{"compound": "Cd7Se2Te5", "space_group": "R3m", "system": "Zn_Cd defect (site 4 of 7), on 1 of 21 sublattice sites", "lab value": "Cd7Se2Te5 (alloy, F-43m): band gap 1.39 eV (film, 295 K, band-edge)", "method": "HISS", "calculated maximum bandgap in the neighbourhood of the Fermi energy [eV]": 1.385, "calculated E_gap (HOMO-LUMO) [eV]": 1.385}
{"compound": "FeZnSn2O6", "space_group": "R3", "method": "r2SCAN+rVV10", "remark": "doubtful: the run may have ended in a false, metastable or unconverged electronic or spin state", "DOS within ~0.4 eV of E_F [states/eV per atom]": 0.287, "spin polarization near E_F [%]": -94.34, "largest local spin magnetic moment μ_spin [μ_B]": 3.629}
{"compound": "Zn6S2Se3Te", "space_group": "P-4m2", "system": "neutral V_Zn defect (site 3 of 3), 24-atom simulation cell", "method": "r2SCAN+D3(BJ)-ATM", "remark": "doubtful: the moment doesn't fit the electron count, so bands are partly filled on this k-mesh", "total spin magnetic moment of the cell [μ_B]": 0.685, "largest local spin magnetic moment μ_spin [μ_B]": 0.256}
{"compound": "Ni5B3", "space_group": "Fmmm", "system": "Pt_Ni defect (4-fold site), on 1 of 20 sublattice sites", "method": "DFT (r2SCAN)", "substitution energy E_sub [eV]": 1.3}
{"compound": "RhGeTe", "space_group": "Pbca", "method": "DFT (PBEsol)", "E_f [eV per atom]": -0.5}
{"compound": "Cs4OBr2", "space_group": "I4/mmm", "method": "hybrid DFT (HSE06)", "D_calc [g/cm³]": 3.803, "average nearest-neighbor distance [Å]": 3.106, "a-axis lattice constant [Å]": 5.832, "c [Å]": 18.16, "mean nearest-neighbor distance d_NN(Cs) [Å]": 2.847}
{"compound": "Mg6InAl", "space_group": "P4/mmm", "method": "DFT (LDA)", "E_f [eV per atom]": -0.1}
{"compound": "La2CdZnAs2O2", "space_group": "P-4m2", "system": "neutral F interstitial, 32-atom cell, from the pure elements", "method": "DFT (r2SCAN)", "remark": "doubtful: the cell, or its vacuum, may be too small for this result", "formation enthalpy [eV]": -2.4}